Simulation summary

| Formula | Space group | Case | Functional | Remark | Result | expt. |
|---|---|---|---|---|---|---|
| In4 S1 Se2 Te1 | Fmm2, orthorhombic | - | PET-OMat-S (machine-learned potential) | - | E_f -0.4 eV atom⁻¹ | - |
| α-MoSi2 | I4/mmm | - | LDA | without LO-TO splitting | highest phonon wavenumber at q = 0 (without LO–TO splitting) 445 cm⁻¹ | highest zone-centre phonon = 440 cm⁻¹ (Raman scattering) |
| As4 Ga5 In3 N4 | P3m1, trigonal | uniaxially strained by +1.5% along [1-100] | PBE | - | unit cell dimension a 3.788 angstrom; lattice constant c 25.08 angstrom; crystallographic density Dx 5.649 g/cm^3; average nearest-neighbour interatomic distance 2.230 angstrom; shortest bond length from In to its first coordination sphere 2.172 angstrom; longest center-to-vertex distance in the In coordination polyhedron 2.619 angstrom | - |
| Mo1 N1 Ti1 | C2, monoclinic | - | PBEsol | - | electronic DOS in a window of about ±0.4 eV centered on the Fermi energy 0.623 states/eV per atom; energy relative to the I-4m2 ordering -15.37 meV atom⁻¹ | - |
| Al1 Co1 Sb1 Zr6 | P-62m, hexagonal | - | PBEsol | - | V/N 20 Å^3/atom | - |
| Ni5 Ti1 | F-43m, cubic | keeping the ZrNi5 lattice | PBEsol | - | electronic DOS in a window of about ±0.2 eV centered on the Fermi energy 1.185 states/eV per atom | - |
| S2 Se3 Sn8 Te3 | Pmm2, orthorhombic | - | r2SCAN | doubtful: the gap is so narrow that the bands may be crossed or inverted | calculated band gap 0.1 eV | - |
| Al1 As1 B1 N1 | P-6m2, hexagonal | at p = 3 GPa | PBE+D3 | without LO-TO splitting | highest phonon wavenumber at q = 0 (without LO–TO splitting) 970 cm⁻¹ | - |
| S1 Sb1 Sc1 Te2 | R3m, rhombohedral | - | PBE+D3(BJ) | - | crystallographic density Dx 5.692 g/cm^3; average nearest-neighbour interatomic distance 2.810 angstrom; unit cell dimension a 3.997 angstrom; lattice constant c 28.71 angstrom; ⟨d⟩ from the Sc site to its 6 NNs 2.773 angstrom | - |
| O3 Pd1 Sr2 | Immm, orthorhombic | - | HSE06@PBE | - | calculated band gap 1.9 eV | - |
| 1T-tin diselenide | P-3m1, trigonal | uniaxially strained by +1% along [1-100] | r2SCAN+rVV10 | - | calculated smallest direct gap 1.375 eV | unstrained SnSe2 (P-3m1): smallest direct gap = 1.62 eV (optical measurement) |
| CsTiCl3 | P63/mmc | - | PW91 | - | calculated band gap 0.0 eV | - |
| Al4 P2 Se1 Te1 | Fmm2, orthorhombic | - | PBEsol | - | calculated band gap 0.0 eV | - |
| Bi4 Ni3 | C2/m, monoclinic | +1% isotropic strain within the (001) plane | PBE | - | longest center-to-vertex distance in the Bi coordination polyhedron 2.832 angstrom; out-of-plane strain normal to (001) -1.179 % | - |
| Al1 As6 Ga2 In3 | Cm, monoclinic | - | PET-OMAD-S (machine-learned potential) | - | min. optical phonon freq. at Γ (imag. as negative) 40.45 cm⁻¹ | - |
| Cr2 Ge1 Si1 Te6 | R3, rhombohedral | - | rVV10 | without LO-TO splitting | highest phonon wavenumber at q = 0 (without LO–TO splitting) 381 cm⁻¹ | - |